Computed values

PBE predicts that the (110) surface of TiNbRu2 (P4/mmm, tetragonal) (slab thickness = 4.4 Å) has a mean distance to the nearest neighbour of 2.570 Å, a distance between the film's outermost nuclei of 2.233 Å and a shortest distance between two atoms of 2.562 Å. PBEsol predicts that the (11-20) surface of Ga2AlAs3 (P3m1, trigonal) (slab thickness = 8.0 Å) has an electron affinity of 4.16 eV. PBE0@PBE gives a neutral O interstitial (O_i) in WMoS2Se2 (P-6m2, hexagonal) (24 atoms per supercell) a theoretical widest gap near the Fermi level of 1.882 eV and a theoretical gap between filled and empty levels of 1.882 eV. When WMoS2Se2 (alloy, P63/mmc) is measured, the optical gap is 1.74 eV (nanostructure, UV-Vis absorbance). PBEsol predicts that a (010) film of Ta2O5 (about 13 Å thick, with Se for the outermost O) has a mean distance to the nearest neighbour of 2.108 Å, a height between the outermost atoms of 13.70 Å and a distance from a replaced site to the nearest atom of the rest of the film of 2.559 Å. LDA predicts that the (010) surface of Ga3AlN4 (Cm) (6.3 Å film) has a surface energy of 2.20 J/m². PBE predicts that Ti-site Nb (Nb_Ti) in ordered TiSe0.5S0.5 (Imm2, orthorhombic) (1 of 16 replaced) has a lattice constant a of 3.350 Å, a lattice constant b of 6.629 Å, a lattice constant c of 5.805 Å, a mean distance from the doped site to its 6 nearest neighbours of 2.572 Å and a change in volume per atom of 0.281 %. rVV10 gives a two-dimensional crystal of α-GeS (4 ML) an electron affinity of 3.65 eV. Measurements on GeS (Pnma) find an electron affinity of 4.11 eV (photoemission ionisation energy minus band gap). LDA predicts that GeBiSbTe4 (R3m, rhombohedral) (remark: doubtful: it includes the strain energy of another functional's geometry) has a formation energy of -0.07 eV per atom.